Formula	Symmetry	System	Theory	Remark	Result	measured
Mo4SeTe7	P3m1	-	HSE06@PBE	-	calculated band gap 0.9 eV	-
wurtzite AsGa	P63mc	-2.4% axial strain in the [1-100] direction	SevenNet-0 (machine-learned potential)	-	energy relative to the unstrained cell 3.047 meV/atom; uniaxial stress, positive in tension -1.692 GPa	-
CaPbTe2	P4/mmm	(001)-plane biaxial strain: +2.4%, cell clamped out of plane	TPSS	-	mean electron mass 0.15 m_e	-
C3HfVW	P-3m1	at 5 GPa	GGA-PBE	-	volume 10 Å³/atom	-
HfZrGe2O8	Cm	-	GGA-PBEsol	-	energy of formation -2.5 eV/atom	-
CoFeNi	P3m1	-	r2SCAN meta-GGA	-	density of states within about 0.2 eV of the Fermi level 0.954 states/eV per atom; mean Fermi velocity 3.070 10⁵ m/s; spin polarisation near the Fermi level -71.77 %; largest spin moment on one atom 2.889 μB	-
Ca3CdO4	Cmmm	-1.5% axial strain in the [100] direction	GGA-PBE	-	calculated band gap 2.8 eV	-
Nb2AsP3	Cm	-2.25% uniaxial strain along [001]	MACE-MPA-0 (machine-learned potential)	-	volume 16 Å³/atom	-
Au2CoNiSn4	P2/m	+2% equibiaxial strain in (100)	DFT-LDA	-	density of states within about 0.2 eV of the Fermi level 0.521 states/eV per atom	-
InN2Sc	R-3m	-	GGA-PBE	-	calculated smallest direct gap 2.188 eV	-
MoSeTe	P-3m1	(0001)-plane biaxial strain: -3.6%, cell clamped out of plane	PBE+D3(BJ)	-	energy relative to the unstrained cell 37.97 meV/atom; mean in-plane stress, positive in tension -8.227 GPa	-
MgO4Zn3	P3m1	-3% axial strain in the [0001] direction	SevenNet-0 (machine-learned potential)	-	volume 12 Å³/atom	-
O2Si	C2/c	(001)-plane biaxial strain: -2.25%, cell clamped out of plane	GGA-PBE	-	energy relative to the unstrained cell 4.389 meV/atom; mean in-plane stress, positive in tension -1.845 GPa	-
Sr2HfPbO6	I4/m	-	HSE06@PBE	-	calculated smallest direct gap 3.784 eV	-
PdPtSi	Pm	+0.75% equibiaxial strain in (001)	SevenNet-l3i5 (machine-learned potential)	-	energy relative to the unstrained cell 0.808 meV/atom; mean in-plane stress, positive in tension 1.163 GPa	-
2H-GeSi	-	-	GGA-PBEsol	-	calculated smallest direct gap 0.388 eV	-
In3AlP3As	Aem2	-	GGA-PBEsol	-	lattice constant a 8.240 Å; lattice constant b 8.220 Å; lattice constant c 11.61 Å; density 4.555 g/cm³; mean distance to the nearest neighbour 2.449 Å; shortest distance from In to its first shell of neighbours 2.539 Å	-
HfN2Nb	P-6m2	-	GGA-PBE	without LO-TO splitting	top optical phonon 623 cm-1	-
Hf2O8SiSn	I-4m2	-	r2SCAN meta-GGA	-	calculated band gap 4.2 eV	-
C4Ti3W	R-3m	+2% equibiaxial strain in (0001)	SCAN	-	calculated band gap 0.0 eV	-
Co	Fm-3m	-	GGA-PBEsol	-	density of states within about 0.2 eV of the Fermi level 1.139 states/eV per atom; mean Fermi velocity 3.754 10⁵ m/s; spin polarisation near the Fermi level -74.18 %; shear modulus (Hill average) 114.6 GPa; Young's modulus (Hill average) 296.8 GPa; elastic constant C11 331.5 GPa	Young's modulus 199.7 GPa (β (fcc), 298 K), C11 225 GPa (298 K); Co (P63/mmc): shear modulus 79 GPa
C2Ge2Si3Zr	R3m	at 10 GPa	GFN1-xTB (tight binding)	-	density of states within about 0.2 eV of the Fermi level 0.524 states/eV per atom	-
In3GaP4	P-43m	on the lattice of In3GaAs4	r2SCAN+rVV10	-	calculated smallest direct gap 0.749 eV	In0.75Ga0.25P (P63mc): band gap 1.6 eV (nanostructure, 10 K, photoluminescence assigned to band-to-band emission)
fluorite-type CoSi2	Fm-3m	+1.6% biaxial strain in the (001) plane, other dimensions held	r2SCAN meta-GGA	-	calculated band gap 0.0 eV	-
AuPt	R-3m	-	WC	-	density of states within about 0.2 eV of the Fermi level 0.611 states/eV per atom; mean Fermi velocity 6.255 10⁵ m/s	-
β′-RuTa	-	at 3 GPa	GGA-PBEsol	-	lattice constant a 3.017 Å; lattice constant c 3.359 Å; density 15.31 g/cm³; mean distance to the nearest neighbour 2.715 Å; mean distance from the Ta site to its 14 nearest neighbours 2.894 Å	RuTa (L1_0, P4/mmm) at ambient pressure: density 14.83 g/cm³; RuTa (P4/mmm) at ambient pressure: a = 3.02, c = 3.37 Å (diffraction)
Ni12P7Tb2	P-6	-	GGA-PBE	-	lattice constant a 9.028 Å; lattice constant c 3.693 Å	-
Nb2O2F3	C2/c	+1% biaxial strain in the (001) plane	GGA-PBEsol	-	lattice constant a 13.06 Å; lattice constant b 5.212 Å; lattice constant c 5.657 Å; density 5.048 g/cm³; mean distance to the nearest neighbour 2.013 Å; shortest distance from F to its first shell of neighbours 2.070 Å	Nb2O2F3 (C2/c): b = 5.161 Å (X-ray diffraction, on the paper's own axes)
CoNi4Si10	I4/m	shear strain of +3% between the [001] and [100] directions	PET-OMat-S (machine-learned potential)	-	energy relative to the unstrained cell 2.278 meV/atom; shear stress 1.820 GPa	-
Ge2O6SnZr	R3m	+2% equibiaxial strain in (10-10)	GW (G₀W₀@PBE)	-	calculated band gap 3.9 eV	-
Ga3Y	Pm-3m	-	DFT-LDA	-	energy of formation -0.6 eV/atom	-
rutile VO2	P42/mnm	-	GGA-PBE	-	density of states within about 0.2 eV of the Fermi level 0.508 states/eV per atom; spin polarisation near the Fermi level 99.26 %; largest spin moment on one atom 1.047 μB	-